First-principles data

triclinic FeMoO7V (space group P-1) / PBE / total magnetic moment per atom: 0.00 Bohr magnetons per atom
Ti2VH6 (space group I4/mmm) / r2SCAN / computed band gap: 0.00 eV
Co3Cr2F15 (space group Pnma) / r2SCAN+U / formation energy: -2.49 eV per atom
chalcostibite CuS2Sb / r2SCAN+rVV10 / formation energy: -0.23 eV per atom; vs experiment: formation enthalpy = -127 kJ/mol (at 298 K, by electromotive force measurements)